{"compound": "rhombohedral NaSiN", "space_group": "R3m", "method": "HSE06+D3", "formation energy [eV/atom]": -0.57}
{"compound": "Cs2Ni2(SeO4)3", "space_group": "P213", "system": "temperature: 300", "method": "Boltzmann equation in r2SCAN+U", "mean width of the phonons, as a share of their frequency, in r2SCAN+U at 300 K [%]": 4.2, "share of the lattice thermal conductivity that is tunnelling between modes in r2SCAN+U at 300 K [%]": 36}
{"compound": "monoclinic K5Cu3O4", "space_group": "P21", "method": "r2SCAN+U", "magnetic moment [μB/atom]": 0.00}
{"compound": "monoclinic PbTiWO6", "space_group": "P21/c", "method": "r2SCAN", "volume [Å³/atom]": 12.4}
{"compound": "monoclinic Sc4Hf2Si6O19N2", "space_group": "C2/m", "method": "r2SCAN", "formation energy [eV/atom]": -3.21}
{"compound": "cubic V2SiO4", "space_group": "Fd-3m", "method": "r2SCAN+U", "calculated band gap [eV]": 2.41}
{"compound": "Pr2BC2", "space_group": "C2/m", "method": "phonons alone in r2SCAN, at 300 K", "mean free path of electrons at 300 K in r2SCAN [nm]": 8.1}
{"compound": "orthorhombic Ti2WSi6", "space_group": "C222", "method": "r2SCAN", "bulk modulus [GPa]": 178}
{"compound": "Ti2VO6", "space_group": "P42/m", "method": "r2SCANh", "volume [Å³/atom]": 10.2}
{"compound": "tetragonal Li3BiTe", "space_group": "I4/mmm", "system": "spin-orbit: if heavy", "method": "Ziman's formula (on r2SCAN's electron-phonon coupling, with PBEsol's spin-orbit correction)", "rise of the phonon-limited resistivity with temperature at 300 K in r2SCAN, with any correction for spin-orbit coupling [% per K]": 0.346}
{"compound": "monoclinic CsHgGaTe3", "space_group": "C2/c", "method": "r2SCAN+rVV10", "density [g/cm³]": 5.74, "energy above competing phases [meV/atom]": 6, "cohesive energy [eV/atom]": 2.64}
{"compound": "monoclinic Ta10Sb5As2Te", "space_group": "Pm", "method": "r2SCAN, intrinsic part, bands filled at 300 K", "spin Hall conductivity in r2SCAN [ħ/e S/cm]": -791, "spin Hall conductivity in r2SCAN with the spin along its own flow [ħ/e S/cm]": 154}
{"compound": "tetragonal Ni11BeGe4", "space_group": "I4/mmm", "method": "r2SCAN", "calculated band gap [eV]": 0.00}
{"compound": "SbSiTe3", "space_group": "R-3", "method": "r2SCAN+rVV10", "volume [Å³/atom]": 32.4}
{"compound": "rhombohedral BiI3", "experimental value": "smallest direct gap 1.96 eV (single crystal, spectroscopic ellipsometry)", "method": "HSE06", "calculated least direct gap [eV]": 3.09}
{"compound": "orthorhombic SrCN2", "space_group": "Pnnm", "method": "r2SCAN", "density [g/cm³]": 3.15, "energy above competing phases [meV/atom]": -416, "cohesive energy [eV/atom]": 5.72}
{"compound": "Al2SiO5", "space_group": "R32", "method": "r2SCAN", "magnetic moment [μB/atom]": 0.00}
{"compound": "triclinic Ga3Al5O12", "space_group": "P1", "method": "HSE06", "calculated least direct gap [eV]": 5.56, "calculated band gap with spin-orbit coupling [eV]": 5.44, "density [g/cm³]": 4.58, "energy above competing phases [meV/atom]": 8}
{"compound": "rhombohedral CaCoO2", "space_group": "R-3m", "method": "r2SCAN", "volume [Å³/atom]": 11.3}
{"compound": "CdZnO2", "space_group": "Pna21", "system": "(320) surface", "method": "r2SCAN", "surface energy [J/m2]": 1.03}
{"compound": "Mn5Si3-type Ti5Si3", "experimental value": "density 4.32 g/cm³ (hexagonal, theoretical density)", "method": "r2SCAN", "density [g/cm³]": 4.38, "energy above competing phases [meV/atom]": -37, "cohesive energy [eV/atom]": 5.48, "states at Fermi level [per eV per atom]": 0.49}
{"compound": "orthorhombic B4CN2", "space_group": "Imma", "method": "r2SCAN", "phonon-limited resistivity at 300 K along the best direction in r2SCAN [μΩ cm]": 3.66, "ratio of the highest to the lowest resistivity by direction in r2SCAN": 55.46, "phonon-limited resistivity at 77 K by Ziman's formula in r2SCAN [μΩ cm]": 0.05, "rise of the phonon-limited resistivity with temperature at 300 K in r2SCAN [% per K]": 0.668, "Drude lifetime of the electrons at 300 K in r2SCAN [fs]": 26.0, "plasma energy in r2SCAN [eV]": 5.82}
{"compound": "orthoenstatite MgSiO3", "experimental value": "density 3.2 g/cm³ (enstatite, orthorhombic)", "method": "r2SCAN", "density [g/cm³]": 3.21, "energy above competing phases [meV/atom]": -6, "cohesive energy [eV/atom]": 6.05}
{"compound": "tetragonal Ca4LaIr", "space_group": "I4/m", "method": "r2SCAN, from the optical spectrum", "plasma energy of the free electrons [eV]": 2.82}
{"compound": "trigonal Ga3P2Se (0001) surface", "space_group": "P-3m1", "method": "r2SCAN+rVV10", "surface energy [J/m2]": 0.13}
{"compound": "monoclinic PtSnO4", "space_group": "P2/m", "method": "DD-r2SCANH with spin-orbit coupling", "excess of the least direct gap over the band gap by DD-r2SCANH [eV]": 0.00}
{"compound": "orthorhombic CsRbMgCd2Te4", "space_group": "Pbam", "method": "r2SCAN+rVV10", "bulk modulus [GPa]": 20}
{"compound": "triclinic MgTiV2O8", "space_group": "P-1", "method": "r2SCAN+U", "calculated band gap [eV]": 2.64}
{"compound": "Cs2SnTe3", "space_group": "Cmce", "system": "temperature: 300", "method": "Boltzmann equation in PET-MAD, on a structure that the potential relaxed and DFT didn't", "share of the lattice thermal conductivity that is tunnelling between modes at 300 K by the Boltzmann equation in a learned potential [%]": 30.49, "share of the heat-carrying phonons' scattering that is by four-phonon collisions at 300 K by the Boltzmann equation in a learned potential [%]": 11.2, "free path beyond which half of the heat is carried at 300 K by the Boltzmann equation in a learned potential [nm]": 9.9, "lattice thermal conductivity along a at 300 K by the Boltzmann equation in a learned potential [W/(m K)]": 0.39, "lattice thermal conductivity along b at 300 K by the Boltzmann equation in a learned potential [W/(m K)]": 0.30, "lattice thermal conductivity along c at 300 K by the Boltzmann equation in a learned potential [W/(m K)]": 0.33}
{"compound": "orthorhombic HfNb4Mo", "space_group": "Pmma", "method": "r2SCAN", "formation energy [eV/atom]": -0.01}
{"compound": "monoclinic CsRb2Ag2GaSeS3", "space_group": "P21/c", "method": "HSE06", "calculated least direct gap [eV]": 3.05}
{"compound": "epsilon-CoSi", "method": "r2SCAN", "volume [Å³/atom]": 10.5}